GGA-PBEsol gives Ca2SnO4 in Pbam, #55 a volume of 12.9 Å^3/atom. When it is measured, the volume is 13.02 Å³/atom (diffraction).
r²SCAN gives ZnIn3Se3S in Pm-3m, #221 a volume of 22.8 Å^3/atom.